hexagonal cadmium telluride [P63mc], uniaxially strained by -0.5% along [1-100] | SevenNet-0 (machine-learned potential) | elastic strain energy: 0.079 meV atom⁻¹ | σ (uniaxial, tension positive): -0.137 GPa
Ba2BiNbO6 [Amm2] | r2SCAN+rVV10 | formation energy: -2.66 eV atom⁻¹
delafossite copper tantalum nitride [R-3m] | GLLB-SC | directional harmonic mean hole mass ⟨1/m_h*⟩⁻¹: 0.425 mₑ
CsCl-type ruthenium aluminide, uniaxially strained by -1.6% along [001] | PET-MAD-S 1.6 (machine-learned potential) | volume per atom: 13.2 Å³ per atom [experiment: unstrained RuAl (Pm-3m): volume = 13.39 Å³/atom (diffraction)]
rutile titanium dioxide, -3% (100) biaxial strain | rigid-ion Morse (force field) | elastic strain energy: 25.77 meV atom⁻¹ | average of the two in-plane principal stresses (tension taken as positive): -13.55 GPa
CoPt2Ni [P3m1], ε_biax = +3% in the (0001) plane, all other strains zero | PBEsol | average DOS within approximately ±0.2 eV of the Fermi level: 1.235 states/eV per atom | avg. Fermi velocity v_F: 2.962 10⁵ m/s | spin polarisation in the vicinity of the Fermi level: -65.44 % | maximum local spin moment: 1.976 Bohr magnetons | elastic strain energy: 40.16 meV atom⁻¹ | average of the two in-plane principal stresses (tension taken as positive): 15.05 GPa
B27 iron monoboride, -1.2% (100) biaxial strain | PBE | average DOS within approximately ±0.2 eV of the Fermi level: 0.760 states/eV per atom | spin polarisation in the vicinity of the Fermi level: -72.74 % | maximum local spin moment: 1.233 Bohr magnetons | elastic strain energy: 3.142 meV atom⁻¹ | average of the two in-plane principal stresses (tension taken as positive): -5.397 GPa [experiment: unstrained FeB (Pnma): ordered moment = 1.1 μB (for Fe, 4 K, magnetisation)]
dinickel silicide (Ni2Si) [Fm-3m] | MACE-MPA-0 (machine-learned potential) | volume per atom: 12.6 Å³ per atom [experiment: Ni2Si (P63/mmc): volume = 10.51 Å³/atom (diffraction)]
WMo3S3Se5 [P3m1], +2.4% (0001) biaxial strain | PBE+D3(BJ) | lattice parameter a: 3.306 Å | c: 24.80 Å | D_calc: 6.811 g/cm³ | mean NN distance: 2.484 Å | minimum first-shell distance around S: 2.428 Å | longest S–neighbour distance in the first coordination sphere: 2.433 Å
Zr3Si3N8 [R-3m] | PBEsol | conduction-band effective mass: 0.50 mₑ
WHfS4 [P-6m2], keeping the WMoS4 lattice | PBE+D3(BJ) | average DOS within approximately ±0.2 eV of the Fermi level: 0.153 states/eV per atom
Cd3SSe2 [I-4m2] | HSE06@PBE | calculated band gap: 1.42 eV
TaReS2Se2 [P-6m2] | PBE+D3(BJ) | volume per atom: 18.7 Å³ per atom
Co4SiGe [P-6m2] | r2SCAN+rVV10 (remark: doubtful: it includes the strain energy of another functional's geometry) | formation energy: -0.07 eV atom⁻¹
TiTaMo4 [Amm2], uniaxially strained by +0.8% along [001] | r2SCAN | average DOS within approximately ±0.2 eV of the Fermi level: 0.631 states/eV per atom
MgZnNBr [R3m], at 1 GPa | r2SCAN+rVV10 | directional harmonic mean hole mass ⟨1/m_h*⟩⁻¹: 0.674 mₑ
Sb [Cmmm] | LDA (remark: doubtful: it includes the strain energy of another functional's geometry) | energy difference ΔE with respect to the Pm-3m phase: -20.80 meV atom⁻¹
Ba2LaSbO6 [R-3] | revTPSS | calculated band gap: 4.35 eV
2H-tungsten diselenide, +4.5% (0001) biaxial strain | PBE+D3(BJ) | minimum optical phonon frequency ω_min at the Γ point (imaginary modes negative): 24.25 cm^-1
WMoN2 [P3m1], P3m1 chemical order, 12% hetero-pairs | rSCAN (remark: doubtful: it includes the strain energy of another functional's geometry) | total energy minus that of the P3m1 configuration in which 6% of pairs are unlike: 21.05 meV atom⁻¹
CuAu-ordered Ga2PAs, -3% (001) biaxial strain | PBEsol | minimum optical phonon frequency ω_min at the Γ point (imaginary modes negative): 77.41 cm^-1
VTaO4 [I41md] | PBEsol | average DOS within approximately ±0.4 eV of the Fermi level: 0.356 states/eV per atom | spin polarisation in the vicinity of the Fermi level: 93.62 % | maximum local spin moment: 1.734 Bohr magnetons
ZrTiSi2 [Pmn21], -4.5% biaxial strain in the (001) plane | PET-OMAD-S (machine-learned potential) | elastic strain energy: 68.01 meV atom⁻¹ | average of the two in-plane principal stresses (tension taken as positive): -16.40 GPa
InGa2PAs2 [P3m1] | LDA | volume per atom: 23.4 Å³ per atom